- Sc₂PdPtBiSb (I2₁2₁2₁, no. 24): hybrid DFT (HSE06) computed band gap 0.42 eV
- KGe₂AsTe (P4₂, no. 77): hybrid DFT (HSE06) computed band gap 0.59 eV
- ordered Sn₀.₇₅Ge₀.₂₅Se (Pm, no. 6): hybrid DFT (HSE06) computed band gap 0.95 eV
- Ga₂GeO₅ (C2/m, no. 12): HSEsol computed band gap 4.76 eV
- thortveitite-type scandium digermanate: hybrid DFT (HSE06) computed band gap 6.34 eV
- LaBiO₄ (C2/c, no. 15): G0W0 with spin-orbit coupling computed band gap 2.93 eV
- Ag2MgSiTe4 (I-4): hybrid DFT (HSE06) computed band gap 1.78 eV
- YBiO₃ (R3c, no. 161): DFT (r2SCAN) computed band gap 3.59 eV; vs observed: YBiO3 (defective fluorite-type cubic, Fm-3m): smallest direct gap 3.6 eV (film, spectroscopic ellipsometry and optical transmission)
- Ru₂ZrGe (Fm-3m, no. 225): hybrid DFT (HSE06) computed band gap 0.65 eV
- AgAuICl (Cc): HSEsol computed band gap 3.03 eV
- La₄C₃ (I-43d, no. 220): DFT (r2SCAN) computed band gap 0.37 eV
- BaCaMgTe₃ (R3m, no. 160): evGW0 computed band gap 2.86 eV